{"formula": "PN2Cl5", "sg": "P1", "xc": "PBEsol0", "calculated band gap E_g [eV]": 5.15}
{"formula": "chalcopyrite CuAlS2", "sg": "I-42d", "case": "+2% biaxial strain in the (110) plane", "xc": "hybrid DFT (HSE06)", "calculated band gap E_g [eV]": 3.05, "experimental value": "unstrained CuAlS2 (chalcopyrite, I-42d): band gap = 3.5 eV (298 K)"}
{"formula": "Au3Ag4In2", "sg": "C2/m", "xc": "vdW-DF3-opt2", "calculated band gap E_g [eV]": 0.00}
{"formula": "HfMn2Ni9", "sg": "P4/mmm", "case": "+1.5% uniaxial deformation along [100], cell otherwise fixed", "xc": "hybrid DFT (HSE06)", "calculated band gap E_g [eV]": 0.00}
{"formula": "CaAlCl5", "sg": "C2/c", "xc": "HISS", "calculated band gap E_g [eV]": 6.20}
{"formula": "SrCuMnGe2", "sg": "F222", "case": "ordered variant in I-4m2", "xc": "DFT (LDA)", "calculated band gap E_g [eV]": 0.00}
{"formula": "Na3Cu3As2Se2S6", "sg": "P1", "case": "cell parameters taken from Na3Cu3P2Se2S6", "xc": "DFT-PBEsol", "calculated band gap E_g [eV]": 0.88}
{"formula": "MnCoPtAl", "sg": "F-43m", "case": "-0.5% biaxial strain parallel to (110)", "xc": "DFT-PBEsol", "calculated band gap E_g [eV]": 0.00}
{"formula": "CBrN", "sg": "P4/nmm", "case": "at 1 GPa", "xc": "HSE06+D3", "calculated band gap E_g [eV]": 6.40}
{"formula": "Cu2HgSnSe2S2", "sg": "Fmm2", "case": "-1.6% biaxial strain in the (001) plane", "xc": "hybrid DFT (HSE06)", "calculated band gap E_g [eV]": 0.57}
{"formula": "CO2", "sg": "P42/mnm", "case": "at 4 GPa", "xc": "DSH", "calculated band gap E_g [eV]": 11.45}
{"formula": "scandium pyrogermanate", "sg": "C2/c", "case": "cell parameters taken from Al2Ge2O7", "xc": "hybrid DFT (HSE06)", "calculated band gap E_g [eV]": 5.81}
{"formula": "C5H11NO2", "sg": "P21/c", "xc": "HSE06+D3(BJ)", "calculated band gap E_g [eV]": 7.26}
{"formula": "WS2", "sg": "P-6m2", "case": "at 0.5 GPa", "xc": "GFN1-xTB (tight binding)", "remark": "doubtful: it relaxed to a cell whose proportions differ from the given one's by over 8%", "calculated band gap E_g [eV]": 1.86, "experimental value": "WS2 (P-6m2): optical gap = 2.01 eV (film, 1 layer, A exciton absorption peak)"}
{"formula": "T-phase BFO", "case": "+1.5% strain applied along the [100] axis", "xc": "r²SCAN+rVV10", "calculated band gap E_g [eV]": 1.60}
{"formula": "ScGeBiTe4", "case": "sheet", "xc": "GLLB-SC", "calculated band gap E_g [eV]": 1.56}
{"formula": "Pb2SeS", "sg": "P4/mmm", "case": "+3% shear strain between [001] and [110]", "xc": "OFR2", "calculated band gap E_g [eV]": 0.24, "experimental value": "unstrained PbS0.5Se0.5 (alloy, Fm-3m): band gap = 0.33 eV (300 K)"}
{"formula": "dinickel nitride", "sg": "P42/mnm", "xc": "OFR2", "calculated band gap E_g [eV]": 0.00}
{"formula": "C6Cl4S4", "sg": "P21/c", "xc": "HSE06+D3(BJ)", "calculated band gap E_g [eV]": 2.03}
{"formula": "bismuth niobate", "sg": "P2/c", "xc": "evGW@r²SCAN", "calculated band gap E_g [eV]": 3.61, "experimental value": "BiNbO4 (phase not stated): band gap = 2.6 eV"}
{"formula": "In3Al3P2As4", "sg": "P3m1", "xc": "vdW-DF3-opt1", "calculated band gap E_g [eV]": 0.44}
{"formula": "Lu2MnIr4As3", "sg": "P-4m2", "case": "cell parameters taken from La2MnIr4As3", "xc": "hybrid DFT (HSE06)", "calculated band gap E_g [eV]": 0.00}
{"formula": "CoTeO", "sg": "P4/nmm", "xc": "hybrid DFT (HSE06)", "calculated band gap E_g [eV]": 0.00}
{"formula": "C4H5F2NO2", "sg": "P21/c", "xc": "r²SCAN+D3(BJ)", "calculated band gap E_g [eV]": 6.11}